formula	symmetry	case	theory	remark	result	lab value
sodium yttrium sulfide (NaYS2)	R-3m	(11-20)-oriented surface, 5.9 Å thick film	HSE06@PBE	-	theoretical smallest direct gap 2.886 eV	-
ordered GaTe0.5Se0.5	P3m1	-	PBE+D3(BJ)	-	hole mass (harmonic mean over directions) 0.189 m_e; shear modulus (Hill average) 17.97 GPa; Young's modulus (Hill average) 44.61 GPa; elastic constant C11 79.04 GPa; elastic constant C12 20.54 GPa	-
zinc aluminum indium selenide (ZnAlInSe4)	I-4	neutral In on the Al site (In_Al), simulation box of 35 atoms	r²SCAN	-	mean outward shift of the defect site's first shell of neighbours 0.186 Å; largest shift of a host atom 0.187 Å	-
cadmium tin arsenide (CdSnAs2)	R-3m	-	DFT-LDA	-	volume 21.8 Å³ per atom	-
Al4PAs2Sb	R3m	-	GGA-PBEsol	-	volume 23.8 Å³ per atom	-
Sn2Ge3Si7	P3m1	-	MACE-MPA-0 (machine-learned potential)	-	elastic constant C44 29.48 GPa; Poisson's ratio (Hill average) 0.297; Vickers hardness (empirical estimate) 4.995 GPa	-
indium aluminum oxide (InAlO3)	R3c	-	PBE+D3	-	formation energy -2.26 eV per atom	-
Sn2GeSe6	-	2D form	PET-MAD-S 1.6 (machine-learned potential)	-	formation energy -0.29 eV per atom	-
hafnium titanium tantalum silicide (HfTiTa2Si8)	Pm	neutral Si vacancy defect (Vac_Si) (site 5 of 8), 24-atom simulation cell, with respect to the elemental phases	GGA-PBE	-	formation energy -0.26 eV	-
strontium zirconium oxide (SrZrO3)	Pnma	-	GGA-PBE	-	volume 14.2 Å³ per atom	volume = 13.79 Å³/atom (diffraction)
Cd5S3SeTe	R3m	As substituting for Te, 1 in 4	r²SCAN	doubtful: it includes the strain energy of another functional's geometry	substitution energy 1.10 eV	-
SnSiS4	P-4m2	neutral Si vacancy, 24-atom cell	r2SCAN+rVV10	doubtful: the moment doesn't fit the electron count, so bands are partly filled on this k-mesh	theoretical widest gap near the Fermi level 0.283 eV; theoretical gap between filled and empty levels 0.000 eV	-
TiTaC2	R-3m	(11-20) surface, 4.6 Å film	GGA-PBEsol	-	density of states within about 0.2 eV of the Fermi level 0.553 states/eV per atom	-
titanium oxide (Ti3O5)	Cmcm	-	GGA-PBE	-	density of states within about 0.4 eV of the Fermi level 0.514 states/eV per atom; spin polarisation near the Fermi level 51.13 %; largest spin moment on one atom 0.597 μB	-
scandium niobium silicide (ScNbSi2)	Pmn2_1	(1 0 0)-oriented surface, 7.3 Å thick film	GGA-PBEsol	-	mean distance to the nearest neighbour 2.502 Å; distance between the film's outermost nuclei 5.763 Å; shortest distance between two atoms 2.375 Å	-
(1 1 0) L10 PtNi surface	P4/mmm	11.5 Å thick film	DFT-LDA	-	net magnetic moment 0.53 μB per atom	-